cubic perovskite BaCrO$_3$ (space group Pm$\bar{3}$m) was studied in SCAN (remark: not the ground state), where its magnetic moment equals 0.4 μB/atom.

A free-standing 2D crystal of ScInSb$_2$S$_6$ was studied in DFT-PBE (remark: doubtful), where its valence band maximum below the vacuum level equals 5.8 eV.

Within DFT-HSE06, ZrPCl (space group P3m1) (-1.2% biaxial strain in the (0001) plane) is found to have a calculated band gap of 2.4 eV.

the manganese gallium silicide Mn$_2$GaSi (space group Pmn2$_1$) ((100)-layered antiferromagnetic order) was studied in DFT-PBE, where its atomic volume equals 13 Å3/atom.

the tin cadmium zinc oxide Sn$_2$CdZnO$_4$ (space group P4/mmm) was studied in DFT-PBEsol, where its heat of formation equals -0.9 eV atom⁻¹.

A sheet of Sc2SeTe2 (+1.2% uniaxial strain in its plane, at right angles to a shortest lattice vector) was studied in DFT-PBEsol (remark: doubtful), where its E$_{vac}$ − E$_{CBM}$ equals 4.8 eV.

ZrTiPd$_2$Sn$_2$ intermetallic (space group P$\bar{4}$m2) was studied in DFT-PBE, where its atomic volume equals 21 Å3/atom.

Ga$_3$P$_2$Sb (space group P3m1) was studied in DFT-PBE, where its D$_{calc}$ equals 4.576 g/cm3, its mean nearest-neighbour (NN) spacing equals 2.428 Å, its a-axis length equals 4.060 Å, its lattice parameter c equals 9.986 Å and its average distance from the P site to its 4 nearest neighbors equals 2.438 Å.

the palladium nickel silicide PdNiSi$_2$ (space group Pmc2$_1$) (ε_[100] = -1.6%, uniaxial) was studied in PET-MAD-S 1.6 (machine-learned potential), where its atomic volume equals 13 Å3/atom.

Within SevenNet-l3i5 (machine-learned potential), the niobium oxide NbO$_2$ (space group Pa$\bar{3}$) is found to have a heat of formation of -2.2 eV atom⁻¹. Experiment gives NbO2 (I41/a) a formation enthalpy of -194 kcal/mol (298 K).

Within MACE-MPA-0 (machine-learned potential), the vanadium niobium silicide VNbSi$_2$ (space group Pmmm) is found to have a Hill shear modulus of 70.60 GPa, an E$_{VRH}$ of 187.5 GPa, a Poisson's ratio (Hill) of 0.328, a polycrystalline longitudinal sound velocity of 6.944 km/s, an isotropic aggregate V$_S$ of 3.514 km/s and a θ$_D$^el of 480.7 K.

anatase TiO$_2$ (space group I4$_1$/amd) was studied in PET-OMat-S+D3(BJ) (machine-learned potential), where its atomic volume equals 11 Å3/atom. Experiment gives it a volume of 11.36 Å³/atom (diffraction).

SiC (space group P-6m2) (-1% uniaxial strain along [1-100]) was studied in GW (G0W0 from PBEsol), where its calculated band gap equals 2.5 eV. Experimentally, unstrained SiC (P63mc) has a band gap of 3.33 eV (optical).

MnFeCo$_3$Ni$_3$ intermetallic (space group R$\bar{3}$m) (+1.6% biaxial (0001) strain at constant perpendicular cell length) was studied in DFT-PBE, where its near-Fermi-level density of states (DOS, window half-width ≈ 0.2 eV) equals 1.143 states/eV per atom, its spin polarization ratio near the Fermi energy equals -21.87 % and its maximum local spin moment equals 2.794 μ_B.

Within GW (G0W0 from PBE), Ge$_2$SSe (space group Pmc2$_1$) (biaxial ε$_∥$ = +3%, (001) plane) is found to have a calculated band gap of 1.5 eV. When unstrained Ge2SSe (alloy, Pnma) is measured, the band gap is 1.28 eV (optical absorption).

Within DFT-r2SCAN, B1 ZrC (remark: without LO-TO splitting) is found to have a highest Γ-point phonon frequency of 404 1/cm. As measured, ZrC (Fm-3m) has a zone-centre TO phonon of 13 THz (zone-centre optical mode, TO and LO not distinguished).

Within DFT-PBEsol, the indium gallium antimonide In$_2$Ga$_3$Sb$_5$ (space group R3m) is found to have a heat of formation of -0.1 eV atom⁻¹.

Within DFT-PBE, the indium scandium nitride InSc$_3$N$_4$ (space group Cmmm) is found to have a bulk elastic modulus of 189 GPa.

Heusler LuAu$_2$In (biaxial ε$_∥$ = +3%, (001) plane) was studied in SevenNet-l3i5 (machine-learned potential), where its atomic volume equals 21 Å3/atom. Experiment gives unstrained LuAu2In (Fm-3m) a volume of 19.84 Å³/atom (diffraction).

Within DFT-PBEsol, Y3Sc2GaN6 (space group Cm) is found to have an average distance from the Ga site to its 6 nearest neighbors of 2.273 Å.

Within DFT-PBE, MnFe$_3$Pd$_2$Pt$_2$ intermetallic (space group P4mm) (ε_[001] = -3.6%, uniaxial) is found to have a calculated band gap of 0.0 eV.

Within DFT-PBE, Y2BiAlO6 (space group Fm-3m) is found to have a heat of formation of -2.1 eV atom⁻¹.

layered hexagonal AlN (ε_[0001] = +1.2%, uniaxial) was studied in DFT-PBE, where its total energy per atom referenced to zero strain equals 0.831 meV atom⁻¹ and its uniaxial stress (tension positive) equals 2.297 GPa.

SnGe7Te8 (space group Cm) was studied in rVV10, where its electron band mass equals 0.26 m₀.

GeSi2O6 (space group C222) (on the lattice of SnSi2O6) was studied in PBE0, where its calculated smallest direct gap equals 6.489 eV.

Within DFT-r2SCAN, NbTi2MoN4 (space group P4/mmm) is found to have a near-Fermi-level density of states (DOS, window half-width ≈ 0.2 eV) of 0.521 states/eV per atom.

Cu$_4$In$_3$Sn intermetallic (space group Pmm2) (ε_[100] = +1%, uniaxial) was studied in DFT-PBE, where its atomic volume equals 18 Å3/atom.

Within LDA (VWN), In$_2$ClI (space group Amm2) is found to have an electron band mass of 0.25 m₀.

the titanium niobium vanadium nitride TiNbVN$_3$ (space group C2) was studied in revTPSS, where its magnetic moment equals 0.1 μB/atom.

GeSi3O8 (space group P3) (-0.5% biaxial strain in the (0001) plane) was studied in DFT-r2SCAN, where its strain component in the direction normal to (0001) equals 0.126 %.

Bi2Sc2Se3Te3 (space group Cm) (at 6 GPa) was studied in MACE-MPA-0+D3(BJ) (machine-learned potential), where its atomic volume equals 24 Å3/atom.

BiTaBr8 (space group P2/m) was studied in PBE+D3(BJ) (remark: without LO-TO splitting), where its highest Γ-point phonon frequency equals 246 1/cm.